Computed values

crystal  symmetry  case  functional  result  measured
BaNiGe3  No. 107  -  r2SCAN  ρ 6.78 g/cm3; E_compound − E_competing phases 42 meV/atom; cohesion energy 4.11 eV atom⁻¹; D(E_F) 0.35 per eV per atom  -
K4MgP2  No. 166  -  r2SCAN+rVV10  computed direct gap E_g^dir 0.97 eV  -
Co4Al2O9  No. 165  -  r2SCAN+U  shear modulus 168 GPa; Young's modulus 416 GPa  -
Rb7Mn8F23  No. 38  -  PBE0  computed band-gap energy 5.5 eV  -
MnRuBr6  C2  -  r2SCAN+U+rVV10  E_f -0.7 eV atom⁻¹  -
MnPtO3  No. 148  -  r2SCAN  maximum on-site magnetic moment 3.98 Bohr magnetons; μ_0M_s 0.00 T; magnetic energy difference ΔE = E_other − E_FM (lowest-energy other order) -37 meV per magnetic atom  -
Cs2PdI2Br4  No. 139  compare: structure  LDA  V_0 (LDA) 31.96 Å^3/atom; energy of formation ΔE_f (DFT-LDA) -0.994 eV atom⁻¹  volume 36.38 Å³/atom (diffraction)
Li2PdSb2  No. 14  -  r2SCAN  ρ 5.58 g/cm3; E_compound − E_competing phases 28 meV/atom; cohesion energy 3.03 eV atom⁻¹  -
PtAu2Br6  C2/m  -  r2SCAN+rVV10  net magnetic moment μ 0.0 Bohr magnetons per atom  -
LaRh3Ge2  No. 191  -  r2SCAN  E_f -0.9 eV atom⁻¹  -
Rb4CuAuC4  R-3m  -  HSE06  V/N 29 Å^3/atom  -
NaTiCl3  Fddd  element: Ti  r2SCAN+U+V  average linear-response Hubbard U (r2SCAN) 4.49 eV; r2SCAN linear-response inter-site V averaged over the ligands 0.22 eV  -
Be2BrCl3  P21  -  HSE06  E_f -1.4 eV atom⁻¹  -
2H-tungsten sulfoselenide  -  -  DD-r2SCANH with spin-orbit coupling  DD-r²SCANH E_g(min. direct) − E_g(fundamental) 0.31 eV  -
Rb2LiSn4  P422  -  PBE  V/N 40 Å^3/atom  -
LiOH·H2O  No. 12  -  optB86b-vdW  ρ 1.53 g/cm3; E_compound − E_competing phases -23 meV/atom  density 1510 kg/m³ (monoclinic, 298 K)